First-principles data

Measurements on unstrained SiO2 (P42/mnm) find a highest zone-centre phonon of 966.2 cm⁻¹ (Raman). We ran PET-OMAD-S (machine-learned potential) on beta-tridymite SiO2 (+1.6% [0001] uniaxial strain) (remark: without LO-TO splitting) and found that its top optical phonon is 1220 cm-1.

When hexagonal InAlS3 [P63/mmc] is calculated with DFT-PBE, the bulk modulus is 78 GPa.

We ran DFT-PBEsol on trigonal InAl2P3 [P3m1] (-3.6% biaxial strain in (0001), no Poisson relaxation) and found that its static permittivity is 11.0.

We ran DFT-PBEsol on monoclinic Hf3Zr3SiC2N3 [Cm] (under biaxial strain of +1.6% in the (001) plane) and found that its longest distance from C to its first shell of neighbours is 2.394 Å and its strain normal to the (001) plane is -1.135 %.